[SevenNet-l3i5 (machine-learned potential)] Rb3Na3As2 [R-3m]: volume per atom = 38.7 Å^3/atom
[HSE06] ZrMoN [P4/nmm], at a pressure of 16 GPa: calculated VBM–CBM gap = 0.00 eV
[rSCAN] MgBe2ZnS4 [P-42m], under biaxial strain of +1% in the (001) plane: calculated VBM–CBM gap = 3.66 eV
[r2SCAN] CsRbBr2 [R-3m] (remark: without LO-TO splitting): highest phonon wavenumber at q = 0 (without LO–TO splitting) = 85 cm^-1
[r2SCAN] Sc2MnFeAu8 [I4/mmm]: volume per atom = 17.4 Å^3/atom
[BEEF-vdW] ScRh3 [Pm-3m]: N(E) within ~0.2 eV of EF = 0.912 states/eV per atom, Fermi-surface average of vF = 3.959 10⁵ m/s
[PBEsol] ZnTa2Se6 [P4_2/mnm]: heat of formation = -0.49 eV per atom
[r2SCAN] CdPbF6 [R-3], +1.5% biaxial strain in the (0001) plane: min. optical phonon freq. at Γ (imag. as negative) = 95.39 cm^-1
[PBEsol] K2HgCl4 [C2/m]: heat of formation = -1.44 eV per atom
[r2SCAN] CaBiS2Br [C2/m], under biaxial strain of +3% in the (010) plane: strain energy = 8.415 meV atom⁻¹, average in-plane stress (tensile positive) = 1.503 GPa
[PBEsol] Cu2InAlS4 [I-42m], -4.5% uniaxial strain along [001]: calculated smallest direct gap = 0.500 eV
[r2SCAN] AuGaS2 [P4_2/m] (remark: doubtful): mh* (harmonic average over directions) = 1.088 m_e
[HSE06] InAlGa2As4 [Amm2]: theoretical density = 4.968 g/cc, mean nearest-neighbour distance = 2.480 Å, unit-cell parameter a = 4.092 Å, lattice constant b = 8.184 Å, unit-cell parameter c = 11.60 Å, average distance from Al to its 4 nearest neighbors = 2.489 Å
[PBEsol] Ta2Pd3Ru3Si4 [I4/mmm]: heat of formation = -0.44 eV per atom
[HSE06] HIrSSe [R3m]: unit-cell parameter a = 3.691 Å, unit-cell parameter c = 18.88 Å, theoretical density = 6.807 g/cc, mean nearest-neighbour distance = 1.895 Å
[rev-vdW-DF2] Hf2Ge [I4/mcm]: heat of formation = -0.64 eV per atom
[r2SCAN+D3(BJ)] Sn3S4Se2 [C2/m]: heat of formation = -0.54 eV per atom
[PET-MAD-S 1.6+D3(BJ) (machine-learned potential)] Y2CBr2 [R-3m]: volume per atom = 23.7 Å^3/atom
[MACE-MPA-0 (machine-learned potential)] ScZnAsO [R-3m] (remark: without LO-TO splitting): highest phonon wavenumber at q = 0 (without LO–TO splitting) = 462 cm^-1
[PBEsol] BaCaLi2Zn2 [P-3m1]: B0 = 21 GPa
[PET-OMAD-S (machine-learned potential)] CaMgBi [I4/mmm]: elastic stiffness c44 = 16.94 GPa, VRH Poisson's ratio = 0.257, longitudinal sound speed in the polycrystalline material = 3.526 km s⁻¹, transverse elastic wave velocity in the polycrystal = 2.017 km s⁻¹, ΘD (elastic) = 220.8 K
[PBEsol] NiAs-type PtSn [P6_3/mmc]: volume per atom = 20.0 Å^3/atom; vs measured: volume 19.78 Å³/atom (diffraction)
[PBEsol] Ga2STe2 [I41md] (remark: doubtful): static εr = 10.1
[HSE06] C49 TiSi2 [Cmcm]: min. optical phonon freq. at Γ (imag. as negative) = 199.1 cm^-1